Calculated properties

According to DFT-PBEsol, cubic Zr3NbN4 (space group Pm-3m) has a DOS within ~0.2 eV of E_F of 0.388 states/eV per atom.
At the optB88-vdW level, B1 HfC shows a DOS within ~0.2 eV of E_F of 0.140 states/eV per atom, a polycrystalline shear modulus in the Voigt-Reuss-Hill approximation of 186.0 GPa, an isotropic Young's modulus in the Voigt–Reuss–Hill (VRH) scheme of 444.8 GPa, an elastic stiffness constant C11 of 521.1 GPa, an elastic stiffness constant C12 of 104.7 GPa and an elastic stiffness constant C44 of 172.6 GPa. When it is measured, the shear modulus is 179 GPa (rock salt), the Young's modulus is 424 GPa (rock salt), the C11 is 500 GPa (B1 NaCl, 298 K), the C12 is 114 GPa (B1 NaCl, 298 K) and the C44 is 180 GPa.
At the BLYP level, hexagonal Ta2CN (space group P-6m2) (uniaxial [0001] strain of +2.4%) shows a DOS within ~0.2 eV of E_F of 0.559 states/eV per atom, an avg. Fermi velocity v_F of 3.635 10⁵ m/s, a strain energy of 14.06 meV per atom and a uniaxial stress σ (positive in tension) of 15.83 GPa.
At the DFT-r2SCAN level, TaAg (space group Cmmm) (on the lattice of WAg) shows a DOS within ~0.2 eV of E_F of 0.622 states/eV per atom and an avg. Fermi velocity v_F of 6.335 10⁵ m/s.